| Formula | Symmetry | Case | Method | Average volume per atom [Å^3/atom] | experimental value |
|---|---|---|---|---|---|
| MoCrO3F2 | P21/m | - | PBE+U | 13.9 | - |
| Ti₂AlN₃ (titanium aluminum nitride) | C2/m, No. 12 | - | r²SCAN | 9.2 | - |
| zirconium germanate | P4/nbm, No. 125 | - | GGA-PBE | 10.6 | ZrGeO4 (I41/a): volume = 10.41 Å³/atom (diffraction) |
| CdSn₅Se₆ (cadmium tin selenide) | Cmm2, No. 35 | +1% uniaxial strain along [010] | rVV10 | 29.0 | - |
| Pb₂TiSnO₆ (lead titanium tin oxide) | P4/mmm, No. 123 | - | SevenNet-l3i5 (machine-learned potential) | 13.3 | - |
| Ni-Ag-Sn compound Ni₂AgSn | Fm3̄m, No. 225 | - | LDA | 13.7 | - |
| cubic strontium stannate | - | at 2.5 GPa | rigid-ion Morse (force field) | 13.3 | SrSnO3 (Pnma) at ambient pressure: volume = 13.13 Å³/atom (diffraction) |
| ZrTa | P-3m1 | - | GGA-PBEsol | 19.9 | - |
| willemite-II Si3N4 | I-43d | +0.8% uniaxial strain along [001] | PET-MAD-S 1.6+D3(BJ) (machine-learned potential) | 9.5 | unstrained Si3N4 (P63/m): volume = 10.39 Å³/atom (150 K, diffraction) |
| Co-Pd-Au-Cu compound CoPd₂Au₂Cu | Pm, No. 6 | -1% biaxial strain in the (001) plane | PET-OMat-S (machine-learned potential) | 15.0 | - |
| LaScTiBiO6 | Pm | at 6 GPa | MACE-MPA-0 (machine-learned potential) | 13.9 | - |
| W₄MoN₅ (tungsten molybdenum nitride) | P6̄m2, No. 187 | -0.8% biaxial strain in the (0001) plane | PET-MAD-S 1.6 (machine-learned potential) | 10.0 | - |
| InGaAl6N8 | C2/m | - | GGA-PBEsol | 9.1 | - |
| InAlN₂ (indium aluminum nitride) | P3m1, No. 156 | +0.5% uniaxial strain along [0001] | MACE-MPA-0 (machine-learned potential) | 13.2 | - |
| rock-salt germanium selenide | Fm3̄m, No. 225 | - | r2SCAN+rVV10 | 21.9 | GeSe (Pnma): volume = 22.91 Å³/atom (diffraction) |
| Ce₃SnO₈ (cerium tin oxide) | P4/mmm, No. 123 | - | MACE-MPA-0 (machine-learned potential) | 13.1 | - |